Zr$_{2}$TiGeO$_{8}$ (Imm2, #44) by MACE-MPA-0 (machine-learned potential) → volume 11.8 A^3/atom
SrPb$_{4}$Se$_{5}$ (Immm, #71) by DFT-LDA → volume 28.0 A^3/atom
RbCdInCl6 (P312) by SevenNet-l3i5 (machine-learned potential) → volume 32.4 A^3/atom
LiHfRhSi (F$\bar{4}$3m, #216) by vdW-DF3-opt1 → volume 14.3 A^3/atom
SrCd2Ge2 (I4/mmm) by DFT-LDA → volume 22.6 A^3/atom; vs expt.: volume 24.18 Å³/atom (diffraction)
TaNb$_{2}$Ru$_{2}$N$_{5}$ (P3m1, #156) by r²SCAN → volume 10.6 A^3/atom
Fe$_{6}$SnSi (P4/mmm, #123) by GGA-PBEsol → volume 11.8 A^3/atom
W$_{2}$CrSe$_{4}$Te$_{2}$ (P3m1, #156) by optB88-vdW (remark: not the ground state; doubtful) → volume 22.9 A^3/atom
Cu$_{3}$AsTe$_{4}$ (I$\bar{4}$2m, #121) by GGA-PBEsol → volume 25.8 A^3/atom
AcAlF$_{6}$ (R$\bar{3}$m, #166), pressure: 8 GPa by CHGNet 0.3.0 (machine-learned potential) → volume 11.8 A^3/atom
SnZrCl$_{6}$ (R$\bar{3}$, #148) by GGA-PBEsol → volume 27.3 A^3/atom
TlLiCu$_{2}$Br$_{4}$ (I222, #23) by GGA-PBEsol → volume 26.6 A^3/atom
ZnCd$_{3}$Te$_{4}$ (P$\bar{4}$3m, #215) by GGA-PBEsol → volume 32.5 A^3/atom
GaTe (Cm, #8) by optB88-vdW → volume 31.3 A^3/atom; vs expt.: GaTe (C2/m): volume 29.94 Å³/atom (diffraction)
Be$_{3}$ZnSe$_{4}$ (P$\bar{4}$3m, #215), pressure: 7.5 GPa by PET-OMat-S (machine-learned potential) → volume 17.2 A^3/atom
SrAu$_{2}$ZnSn (I$\bar{4}$m2, #119) by GGA-PBEsol → volume 22.7 A^3/atom
Ca$_{3}$La$_{2}$ (R$\bar{3}$m, #166) by r2SCAN+SOC → volume 40.9 A^3/atom
Pt$_{3}$Pd (I4/mmm, #139), under biaxial strain of +1.5% in the (001) plane by PET-OMAD-S (machine-learned potential) → volume 14.9 A^3/atom
BSiAsN$_{4}$ (R3, #146) by GGA-PBEsol → volume 13.1 A^3/atom
LiZrNO (Pmmn) by r²SCAN → volume 10.9 A^3/atom
NaBeSb (P4/nmm, #129) by r²SCAN → volume 21.4 A^3/atom; vs expt.: NaBeSb (P63/mmc): volume 23.10 Å³/atom (diffraction)
CsGaH$_{4}$ (F$\bar{4}$3m, #216) by vdW-DF-cx → volume 19.9 A^3/atom
GeSiS$_{4}$ (I$\bar{4}$, #82) by r²SCAN → volume 23.3 A^3/atom
BaNiPF (P4/nmm, #129) by MACE-MPA-0 (machine-learned potential) (remark: doubtful: it relaxed to a cell whose proportions differ from the given one's by over 8%) → volume 19.4 A^3/atom
Co$_{2}$AgAl (P3m1, #156), +1% uniaxial deformation along [1$\bar{1}$00] by HSE → volume 14.4 A^3/atom
Mg2BeHgTe4 (P-42m) by r²SCAN → volume 31.1 A^3/atom
LaCuAl$_{3}$ (I4mm, #107) by HSE → volume 19.7 A^3/atom
hexagonal-diamond Ge (P63/mmc), +1.6% biaxial strain in the (0001) plane by MS-PBEl → volume 23.8 A^3/atom; vs expt.: unstrained Ge (Fd-3m): volume 22.63 Å³/atom (298 K, diffraction)
In$_{2}$Te$_{3}$ (I4$_{1}$md, #109) by GGA-PBEsol → volume 40.7 A^3/atom; vs expt.: In2Te3 (F-43m): volume 35.18 Å³/atom (diffraction)
HfSe2 (R-3m), +1.5% biaxial strain in the (0001) plane by SCAN+rVV10 → volume 26.3 A^3/atom
MgZnGa$_{4}$O$_{8}$ (F$\bar{4}$3m, #216) by r²SCAN → volume 10.4 A^3/atom
ScSnTe$_{3}$ (P$\bar{3}$1m, #162) by rev-vdW-DF2 → volume 33.2 A^3/atom